* δ-GaSe (P63mc), sheet, 2 layers: r2SCAN+D3(BJ) calculated smallest direct gap 1.972 eV; vs measured: GaSe (P63mc): band gap = 3.5 eV (film, 1 layer, 77 K, scanning tunnelling spectroscopy)
* BiSbTe3 (P2/m), sheet, 2 layers: PBEsol+D3 calculated smallest direct gap 0.512 eV
* MgGeO3 (C2/m): PBE0 calculated smallest direct gap 5.229 eV; vs measured: MgGeO3 (Pbca): optical gap = 5.68 eV (polycrystal, 295 K, diffuse reflectance)
* Sb2Se2Te (R3m, no. 160), atomically thin sheet, 2 monolayers: PBE+D3(BJ) calculated smallest direct gap 0.412 eV
* (11-20)-oriented ordered In0.5Al0.5YN2 surface (P3m1, no. 156), 3.6 Å thick film: PBEsol calculated smallest direct gap 1.473 eV
* Bi2SSeTe (R3m, no. 160), atomically thin sheet, 2 monolayers: HSE06@PBE calculated smallest direct gap 0.852 eV
* (100)-oriented GeS4Sc2 surface (I-4m2, no. 119), 7.8 Å thick film: HSE06 calculated smallest direct gap 1.728 eV
* ordered In0.5AlGa0.5Se3 (Cm, no. 8), atomically thin sheet, 2 monolayers: PBE+D3 calculated smallest direct gap 0.556 eV
* Br6GeZn (R3, no. 146): PBEsol+D3 calculated smallest direct gap 1.293 eV
* BiPO4 (Cmcm), (100) surface, 10.5 Å film: r2SCAN calculated smallest direct gap 3.791 eV
* SnGeO4 (Cmmm), (010) surface, 16.4 Å film: WC calculated smallest direct gap 0.924 eV
* (100)-oriented t-hafnium oxide surface, 8.9 Å thick film: HSE06@PBE calculated smallest direct gap 4.924 eV; vs measured: bulk HfO2 (phase not stated): smallest direct gap = 5.9 eV
* (11-20)-oriented Al3AsP2 surface (P3m1, no. 156), 7.8 Å thick film: PBE+D3(BJ) calculated smallest direct gap 1.433 eV
* (11-20)-oriented ordered Sc0.5Ga0.5N surface (P3m1, no. 156), 5.0 Å thick film: HSE06 calculated smallest direct gap 2.624 eV
* (010)-oriented ordered Ga0.6Al0.4As0.2Sb0.8 surface (Cm, no. 8), 4.3 Å thick film: PBEsol calculated smallest direct gap 1.390 eV
* ordered Cd0.5Zn0.5O (R3m, no. 160): HSE06 calculated smallest direct gap 1.389 eV
* titanium orthosilicate (TiSiO4) (Cmmm, no. 65), (100) face, 6.3 Å thick film: HSEsol calculated smallest direct gap 5.096 eV
* HSi (P-3m1, no. 164), atomically thin sheet, 2 monolayers: PBE0@PBE (remark: doubtful: differences from other cells or methods may come from unequal k-meshes, smearings or other settings) calculated smallest direct gap 3.727 eV
* low cristobalite (silica), (100) face, 10.1 Å thick film: revTPSS calculated smallest direct gap 2.569 eV; vs measured: bulk SiO2 (P42/mnm): optical gap = 8.75 eV (single crystal, 290 K, optical absorption threshold)
* GeSi5 (P3m1, no. 156): PBE0@PBE calculated smallest direct gap 2.674 eV
* antimony telluride (Sb2Te3) (R-3m, no. 166), atomically thin sheet, 1 ML: PBE+D3(BJ) calculated smallest direct gap 0.967 eV
* (100)-oriented FPPbZn surface (P4/nmm, no. 129), 4.0 Å thick film: HSE06@PBE calculated smallest direct gap 2.251 eV
* sodium indate (NaInO2) (R-3m, no. 166), (10-10) face, 5.7 Å thick film: PBE calculated smallest direct gap 0.686 eV; vs measured: bulk NaInO2 (R-3m): band gap = 3.9 eV (powder)
* (11-20)-oriented ordered Sn0.5Ge0.25Si0.25 surface (R3m, no. 160), film thickness: 8.6 Å, termination: H: HSEsol calculated smallest direct gap 1.649 eV
* BiI2SbSe2 (Pmc2_1, no. 26): HSE06@PBE calculated smallest direct gap 2.079 eV
* cristobalite-like GeSe2 (I-42d), (110) surface, 8.2 Å film: r2SCAN calculated smallest direct gap 1.764 eV; vs measured: bulk GeSe2 (P21/c): band gap = 2.5 eV (crystalline)
* (010)-oriented ordered Cd0.75Zn0.25O surface (C2/m, no. 12), 8.2 Å thick film: r2SCAN0+D4 (remark: doubtful: the step to a band edge, which was taken from another method's bands, may not hold here) calculated smallest direct gap 1.734 eV; vs measured: bulk Cd0.75Zn0.25O (alloy, Fm-3m): optical gap = 2.8 eV
* Na3HF2 (C2/m), (100) surface, 15.1 Å film: HSE06@PBE calculated smallest direct gap 4.559 eV
* NaPF6 (Fm-3m), (001) surface, 11.7 Å film: PBEsol calculated smallest direct gap 7.148 eV
* ordered Sn0.5Ge0.5Sb2Te4 (C2/m, no. 12), atomically thin sheet, 2 monolayers: HSEsol calculated smallest direct gap 0.562 eV
* rock-salt lithium chloride: HSEsol calculated smallest direct gap 7.781 eV; vs measured: band gap = 9.4 eV
* S4SnZr (P2/m, no. 10), atomically thin sheet, 5 monolayers: LAK calculated smallest direct gap 1.432 eV